DFT results

| formula | space group | system | experiment | theory | remark | computed energy gap [eV] |
|---|---|---|---|---|---|---|
| LiO | P6̄2m | +2% [11̄00] uniaxial strain | unstrained LiO (P63/mmc): optical gap = 3.0 eV (powder, 295 K, UV/Vis diffuse reflectance) | PBEsol | - | 1.88 |
| Mg2LaPd2 | Fmmm | - | - | HSE03 | - | 0.00 |
| In₂Ni₃Se₂ shandite | - | - | - | vdW-DF-cx | - | 0.00 |
| alpha-MoB | - | +0.8% isotropic strain within the (100) plane | unstrained MoB (α, I41/amd): band gap = 0 eV (metallic, no gap) | HSE06 | - | 0.00 |
| Ga₃RuAl₂ | R3̄m | cell parameters taken from Mg₂RuGa₃ | - | HSE06 | - | 0.00 |
| SnGa₄Sb₂S | I4̄2m | cell parameters taken from Ga₄SnSb₂Se | - | r²SCAN0 | - | 1.20 |
| Ca₃SeC₃ | Cmmm | - | - | HSE06 | - | 1.02 |
| RuMo₂ | Cmme | - | - | HISS | - | 0.00 |
| WMoSe4 | Cm | - | Mo0.5W0.5Se2 (monolayer, P63/mmc): optical gap = 1.57 eV (monolayer, 300 K, photoluminescence) | HISS | - | 1.60 |
| MgCaSe₂ | P4̄m2 | - | - | DD-RSH-CAM | - | 4.23 |
| Zn₂Cd₂Mg₂Se₅S | C2 | - | - | DD-r²SCANH | - | 2.92 |
| Sn₃Si₆C | Imm2 | +2% isotropic strain within the (001) plane | - | rev-vdW-DF2 | - | 0.00 |
| CrW₂Se₄Te₂ | P3m1 | - | - | HSE06 | not the ground state; doubtful | 1.20 |
| VGdO₄ | P4/nbm | -3% [110] uniaxial strain | - | PBEsol+U | - | 2.33 |
| AgVZr | P4/nmm | - | - | SCAN | - | 0.00 |
| AlB₂N₃ | P3m1 | -1% isotropic strain within the (112̄0) plane | - | evGW0@r²SCAN | - | 4.81 |